{"compound": "Ti₉ZnIn₂ intermetallic", "space_group": "P4/mmm", "system": "neutral antisite zinc on the indium sublattice, 24-atom supercell, elemental reference states", "method": "LDA", "remark": "doubtful: it includes the strain energy of another functional's geometry", "formation enthalpy [eV]": 0.56}
{"compound": "Pd₂P (palladium phosphide)", "space_group": "Cmc2₁", "method": "rev-vdW-DF2", "mean density of states in a window of roughly ±0.4 eV centred on EF [states/eV per atom]": 0.341}
{"compound": "Ta₄FeRh intermetallic", "space_group": "P4/mcc", "system": "(101) facet, t_film = 7.8 Å", "method": "optB86b-vdW", "remark": "doubtful: it includes the strain energy of another functional's geometry", "specific surface energy [J m-2]": 2.91}
{"compound": "ordered ZrS₁.₅Se₀.₅", "space_group": "Pmn2₁", "system": "atomically thin sheet, 1L", "measured": "ZrS1.5Se0.5 (alloy, P-3m1): ionisation energy = 6.74 eV ((001) face, photoemission threshold)", "method": "HSEsol", "ionization energy [eV]": 6.72}
{"compound": "TiRh₂Si (titanium rhodium silicide)", "space_group": "I4/mmm", "system": "(100) facet, t_film = 3.9 Å", "method": "HSE06", "remark": "doubtful", "E_vac − EF [eV]": 4.02}
{"compound": "BaIn₂S₂Se₂", "space_group": "Cccm", "system": "neutral selenium-site vacancy, cell size N_atoms = 28", "method": "r2SCAN", "computed max. energy gap near EF [eV]": 1.295, "computed HOMO-LUMO energy gap ΔEHL [eV]": 1.295}
{"compound": "GaAlSeS", "space_group": "P3m1", "system": "neutral sulfur-site vacancy, cell size N_atoms = 36", "method": "r2SCAN+D3(BJ)", "mean radial shift ⟨Δr⟩ of the defect's first neighbours (negative if inward) [angstrom]": -0.197, "max. displacement of host atoms [angstrom]": 0.210}
{"compound": "Pb₂CdSe₂Te", "space_group": "P3̄m1", "system": "neutral lead-site vacancy, 24-atom supercell, elemental reference states", "method": "PET-OMat-S (machine-learned potential)", "formation enthalpy [eV]": 1.78}
{"compound": "SrIn₂Bi intermetallic", "space_group": "Pmmn", "method": "HSE06", "computed VBM–CBM gap [eV]": 0.00}
{"compound": "In₃GaSe₃S", "space_group": "Pm", "method": "LDA", "computed min. direct gap [eV]": 0.353}
{"compound": "CeRuSiH", "space_group": "P4/nmm", "system": "neutral silicon-site vacancy, 32-atom supercell, elemental reference states", "method": "PBEsol", "formation enthalpy [eV]": 4.17}
{"compound": "chalcopyrite AgAlTe₂", "measured": "band gap = 2.3 eV", "method": "HSE06", "computed max. energy gap near EF [eV]": 2.113, "computed HOMO-LUMO energy gap ΔEHL [eV]": 2.113}
{"compound": "tetragonal WO₃", "space_group": "P4/ncc", "system": "(101) facet, t_film = 6.6 Å", "measured": "bulk WO3 (monoclinic): band gap = 2.6 eV (approximate value)", "method": "HSE06", "computed VBM–CBM gap [eV]": 3.63}
{"compound": "Cu₄PtAg₄ intermetallic", "space_group": "I4/mmm", "method": "r2SCAN", "remark": "doubtful: the cell and its end members may not have kept one structure", "energy relative to the composition-weighted average of Pt₅Ag₄ and Cu₅Ag₄ in their I4/mmm forms [meV per atom]": -43.12}
{"compound": "Y5RhPd4", "space_group": "P4/mmm", "system": "(101) surface, 13.5 Å film", "method": "PBEsol", "specific surface energy [J m-2]": 1.54}
{"compound": "Sc7As2Te2", "space_group": "Imm2", "system": "neutral Te interstitial, 33-atom cell, from the pure elements", "method": "PBEsol", "formation enthalpy [eV]": 0.04}
{"compound": "Pd11Au4In9", "space_group": "Cmmm", "system": "neutral Au interstitial, 48-atom cell", "method": "HSEsol", "mean density of states in a window of roughly ±0.4 eV centred on EF [states/eV per atom]": 0.275}
{"compound": "USn₃ intermetallic", "space_group": "Pm3̄m", "system": "(111) facet, t_film = 10.5 Å", "method": "LDA", "remark": "not the ground state; doubtful", "magnetic moment [μ_B/atom]": 0.51}
{"compound": "TiFe₄In intermetallic", "space_group": "F4̄3m", "system": "substitutional scandium on the titanium site, 1/4 substitution", "method": "MACE-MPA-0 (machine-learned potential)", "substitutional energy [eV]": -0.21}
{"compound": "ScRhGe (scandium rhodium germanide)", "space_group": "Pnma", "system": "substitutional yttrium on the scandium site, 1/8 substitution", "method": "vdW-DF3-opt2", "remark": "doubtful: it includes the strain energy of another functional's geometry", "substitutional energy [eV]": 0.12}
{"compound": "Ga3AlP4", "space_group": "P-1", "system": "neutral P vacancy (site 1 of 4), 32-atom cell", "method": "LDA", "computed HOMO-LUMO energy gap ΔEHL [eV]": 0.000}
{"compound": "RbSnBi", "space_group": "P63mc", "system": "Ga substituting for Sn, 1 in 8", "method": "r2SCAN", "cell parameter a [angstrom]": 4.585, "c-axis lattice parameter [angstrom]": 13.49, "mean distance between the dopant and its 3 nearest neighbours [angstrom]": 2.840, "volume change per atom [%]": -0.704}
{"compound": "ZrTa5Ru6", "space_group": "P2/m", "system": "(001) surface, 13.6 Å film", "method": "r2SCAN", "mean NN distance [angstrom]": 2.672, "z_max − z_min of the slab's atomic positions [angstrom]": 11.46, "smallest interatomic separation [angstrom]": 2.568}
{"compound": "Y₆RuO₁₂ (yttrium ruthenium oxide)", "space_group": "R3̄", "system": "neutral hydrogen interstitial, 38-atom supercell, elemental reference states", "method": "PBEsol", "formation enthalpy [eV]": -1.30}